Simulation summary

- Mn2AlN3 (P-3m1): r²SCAN+rVV10 shear modulus G 151 GPa, elastic modulus 373 GPa
- TiTaCo (I4mm), (105) facet: GGA-PBEsol surface energy γ 2.54 J/m2
- Na2Mo3S4 (P-1): r²SCAN crystal density 4.64 g/cc, energy relative to competing phases -15 meV/atom, atomisation energy per atom 4.45 eV per atom
- Ti16WRu15 (Fm-3m), (311) facet: r²SCAN surface energy γ 3.09 J/m2
- LuAlTeS2 (R-3m): HSE06+D3 heat of formation -1.47 eV per atom
- Rh2ZnAl (Fm-3m), (110) facet: r²SCAN work function Φ 4.75 eV
- Mn2FeRh4Sn (Pmmn), (001) surface: RPBE DFT-RPBE adsorption energy E_ads of O 0.55 eV
- Nb3Cu (P4/nmm): r²SCAN crystal density 8.58 g/cc, energy relative to competing phases 33 meV/atom, atomisation energy per atom 5.77 eV per atom, total density of states (TDOS) at EF 0.83 per eV per atom
- ThCu2Ge2 (I4/mmm): r²SCAN crystal density 9.55 g/cc, energy relative to competing phases -48 meV/atom, atomisation energy per atom 4.81 eV per atom, total density of states (TDOS) at EF 0.31 per eV per atom
- InRe3N6 (P6_322), temperature: 300: Boltzmann equation in r²SCAN directionally averaged lattice thermal conductivity κL at 300 K from the r2SCAN phonon BTE 27.37 W/(m K), lowest principal lattice thermal conductivity at 300 K from the phonon Boltzmann equation with r2SCAN force constants 6.48 W/(m K), highest-to-lowest directional ratio of lattice thermal conductivity κl at 300 K obtained by solving the BTE with r2SCAN force constants 5.84, r2SCAN Boltzmann-equation mean phonon linewidth relative to frequency at 300 K 0.60 %, coherence fraction κC/(κP + κC) at 300 K from r2SCAN BTE calculations 1.00 %
- CoSi4 (I4/mmm): r²SCAN magnetic moment per atom 0.00 μB/atom
- Th2CdZnAs2N2 (R3m): r²SCAN+rVV10 volume per atom 19.9 Å³ per atom
- Mg2As2O7 (P21/c), neutral O vacancy: DFT-LDA M_tot(with vacancy) − M_tot(pristine) 0.00 μ_B
- AgScS2 (P3m1): r²SCAN's harmonic phonons ΔEg(ZPR) at fixed lattice constants with r²SCAN phonons -111 meV, band gap renormalization at 300 K (fixed lattice, r2SCAN phonons) -150 meV
- ThRh2As (Pnma), (201) surface: r²SCAN r2SCAN E_ads(CH4, molecular) -0.23 eV
- Ca8Ti7TcO24 (P-1), (101) facet: r²SCAN surface energy γ 1.30 J/m2
- Ti4C3N (Pm-3m), neutral N vacancy, N-rich: r²SCAN ΔEf 3.03 eV
- PtIn (P6/mmm), (0001) facet: the study of adsorption in HSE06 (starting from r²SCAN's structures) (remark: on one of two sides that nearly tie) HSE06-calculated sulfur adsorption energy ΔE_S -0.59 eV, ΔΔE_ads(H − S) from HSE06 hybrid DFT -0.05 eV
- Li3Ti5Ir3Pt2Sn5 (I-4m2): the study of doping limits (r²SCAN+rVV10, against HSE06's band edges) lowest Fermi level attainable by p-type doping, referenced to the VBM 0.31 eV, depth of the n-type pinning level below the bottom of the conduction band 0.68 eV
- Mg7Cd8SnSi16P32 (P2): r²SCANh computed band gap in the presence of spin-orbit coupling 0.75 eV, crystal density 3.24 g/cc, energy relative to competing phases 22 meV/atom
- defect pyrochlore TlTaO3: HSE magnetic moment per atom 0.00 μB/atom
- MnTaO2N (Cc): r²SCAN+rVV10 shear modulus G 86 GPa, elastic modulus 224 GPa
- BeAl2SiN4 (Pc): r²SCAN heat of formation -1.50 eV per atom
- Sc3Te3Se (I4_132): r²SCAN+rVV10 heat of formation -1.55 eV per atom
- Ba3GaN3 (Cmcm): r²SCAN volume per atom 21.8 Å³ per atom
- YNi (Cmcm): r²SCAN volume per atom 20.1 Å³ per atom; vs measured: YNi (Pnma): volume 20.34 Å³/atom (diffraction)
- KS6 (P1): HSE computed direct band gap 2.14 eV
- Cu3Sn (P63/mmc), (10-10) surface: r²SCAN+rVV10 work function Φ 4.55 eV
- Li3Zn4SbS8 (P-4): r²SCAN magnetic moment per atom 0.00 μB/atom
- paratellurite (TeO2), (101) facet: r²SCAN+rVV10 ionization potential (IP) 6.38 eV
- Ta7V3O20 (Cmmm), (110) facet: r²SCAN (remark: may be polar) surface energy γ 1.43 J/m2
- CoS (F-43m): r²SCAN+rVV10 heat of formation -0.49 eV per atom; vs measured: CoS (P63/mmc): formation enthalpy -80.8 kJ/mol (298 K)